Simulation summary

ordered Cs$_{0.5}$Rb$_{0.5}$TlHgS$_{2}$ in P2, monoclinic, (001) in-plane biaxial strain of +0.5%
functional: r2SCAN
cell volume per atom: 35 A^3/atom

Pd$_{2}$Ca$_{3}$ in Immm, orthorhombic
functional: PBEsol
longitudinal sound velocity v$_{l}$ (polycrystalline): 3.879 km s⁻¹
transverse wave speed c$_{T}$ in a polycrystalline solid: 1.910 km s⁻¹
Debye temperature from elastic constants: 219.5 K

Zn$_{2}$MgO$_{3}$ in I4/mmm, tetragonal, +2.25% biaxial strain parallel to (001), zero out-of-plane strain
functional: WC
strain energy E$_{s}$: 11.51 meV/atom
direction-averaged in-plane stress σ$_{ip}$ (positive for tension): 7.912 GPa

AlMoTi$_{2}$N$_{2}$ in Imm2, orthorhombic, pressure: 4 GPa
functional: PET-MAD-S 1.6 (machine-learned potential)
minimum optical phonon frequency ω$_{min}$ at the Γ point (imaginary modes negative): 179.8 cm^-1

Ga$_{2}$InBAs$_{4}$ in R3m, rhombohedral, (0001) in-plane biaxial strain of -0.8%
functional: HISS
strain energy E$_{s}$: 1.494 meV/atom
direction-averaged in-plane stress σ$_{ip}$ (positive for tension): -1.421 GPa

Sn$_{2}$GeSSe$_{5}$ in P3m1, trigonal, sheared by +1.8% between the [11$\bar{2}$0] and [1$\bar{1}$00] axes
functional: r2SCAN+D3(BJ)
remark: without LO-TO splitting
top zone-centre optical mode: 327 cm^-1

W$_{3}$Te$_{4}$ in P6$_{3}$/m, hexagonal, with the lattice vectors of Nb$_{3}$Te$_{4}$
functional: r2SCAN
theoretical band gap: 0.0 eV

AuCuRb$_{2}$C$_{4}$ in Pmmm, orthorhombic, pressure: 0.5 GPa
functional: evGW@r2SCAN
theoretical band gap: 3.7 eV

Ba8Ni3Pt in R-3m
functional: r2SCAN
cell volume per atom: 44 A^3/atom

Cd2SrWO6 in C2/m
functional: Hartree-Fock
remark: without LO-TO splitting
top zone-centre optical mode: 902 cm^-1

TlCs$_{3}$F$_{4}$ in R3m, rhombohedral, (0001) in-plane biaxial strain of -1%
functional: HSE06
theoretical band gap: 5.2 eV

CuAg$_{5}$ in P$\bar{3}$m1, trigonal
functional: optB88-vdW
ΔE$_{f}$: 0.0 eV/atom

Ag$_{5}$Hf in P4/mmm, tetragonal, (001) in-plane biaxial strain of +2%
functional: HSEsol
near-Fermi-level density of states (DOS, window half-width ≈ 0.2 eV): 0.483 states/eV per atom
direction-averaged in-plane stress σ$_{ip}$ (positive for tension): 1.199 GPa

PbHf$_{3}$C in Cmcm, orthorhombic
functional: r2SCAN
cell volume per atom: 19 A^3/atom

MoHf$_{3}$CN$_{3}$ in Pm$\bar{3}$m, cubic
functional: HSE06
magnetic moment: 0.2 μ_B/atom

RuTi$_{5}$ in P4/mmm, tetragonal
functional: r2SCAN+SOC
ΔE$_{f}$: -0.2 eV/atom

GaNi$_{4}$Sc in F$\bar{4}$3m, cubic
functional: PBEsol
cell volume per atom: 12 A^3/atom

InCaO$_{6}$I in P312, trigonal
functional: HSE06
ΔE$_{f}$: -1.4 eV/atom

wurtzite gallium arsenide
functional: r2SCAN
elastic constant C$_{33}$: 166.7 GPa
elastic constant C$_{44}$: 38.23 GPa
VRH Poisson's ratio: 0.233
theoretical Vickers hardness (H$_{v}$, empirical model): 7.068 GPa
longitudinal sound velocity v$_{l}$ (polycrystalline): 5.047 km s⁻¹
transverse wave speed c$_{T}$ in a polycrystalline solid: 2.978 km s⁻¹
measured: GaAs (F-43m): Poisson's ratio = 0.244 (isotropic average of measured elastic constants), longitudinal speed of sound = 5.12 km/s, transverse speed of sound = 3.35 km/s (single crystal, 300 K, piezoelectrically active shear mode); GaAs (cubic, F-43m): Knoop hardness = 750 kgf/mm² (298 K)

ordered Sc$_{0.25}$In$_{0.25}$Al$_{0.5}$N in P$\bar{4}$m2, tetragonal
functional: LMBJ
average electron effective mass: 0.37 m_0

LuSb2O4Cl in P4/mmm, tetragonal, under biaxial strain of +1.6% in the (100) plane
functional: LC-ωPBE
theoretical band gap: 6.4 eV

Si$_{2}$GeAl in Cm, monoclinic
functional: LDA
cell volume per atom: 17 A^3/atom

Hg2Zn3S5 in R3m
functional: r2SCAN
density ρ: 5.724 g cm⁻³
average nearest-neighbour interatomic distance: 2.385 Å
unit-cell parameter a: 3.933 Å
cell parameter along the c axis: 49.23 Å
avg. NN distance at the Hg site (4 neighbors): 2.526 Å

lithium oxide in Pnma, orthorhombic
functional: PET-OMat-S (machine-learned potential)
energy difference ΔE with respect to the Fm$\bar{3}$m phase: 90.19 meV/atom

ordered WS$_{0.5}$Te$_{1.5}$ in P$\bar{3}$m1, trigonal
functional: LDA+SOC
theoretical band gap: 0.0 eV

Ga$_{3}$N$_{2}$As in P6$_{3}$mc, hexagonal
functional: LDA
ΔE$_{f}$: -0.3 eV/atom

ZnCdMgSe$_{3}$ in P1, triclinic
functional: GW (G0W0@PBE)
theoretical band gap: 2.5 eV

ordered Ba$_{0.5}$Sr$_{0.25}$Ca$_{0.25}$O in P2/m, monoclinic
functional: PBEsol
minimum optical phonon frequency ω$_{min}$ at the Γ point (imaginary modes negative): 57.86 cm^-1
relative permittivity ε$_{r}$ (electronic contribution, averaged over directions): 4.178
polarization-averaged long-wavelength refractive index: 2.044

Zr$_{2}$HfS$_{2}$Se$_{4}$ in P3m1, trigonal, (0001) in-plane biaxial strain of -0.75%
functional: HSE06+D3(BJ)
theoretical minimum direct energy gap: 1.587 eV
strain energy E$_{s}$: 1.300 meV/atom
direction-averaged in-plane stress σ$_{ip}$ (positive for tension): -1.230 GPa

Ga$_{2}$Fe$_{2}$YC in P4/mmm, tetragonal
functional: optB88-vdW+SOC
near-Fermi-level density of states (DOS, window half-width ≈ 0.2 eV): 0.627 states/eV per atom

MgYB$_{4}$ in P6/mmm, hexagonal, 1/1 superlattice
functional: LDA
ρ$_{0λ}$ along c: 13.89 10⁻¹⁶ Ω m²

Ni2SnSb in P-6m2, +2.4% biaxial strain in the (0001) plane
functional: LAK
cell volume per atom: 18 A^3/atom